At the DFT-HSE06 level, Be3N2 (P63/mmc) ((0001) biaxial strain, ε = -1.2%) shows a calculated band gap of 4.60 eV. When Be3N2 (Ia-3) is measured, the band gap is 3.8 eV (film, ellipsometry).
According to optPBE-vdW, AlN (F-43m) has an average volume per atom of 10.7 A^3/atom. Measurements on AlN (P63mc) find a volume of 10.43 Å³/atom (diffraction).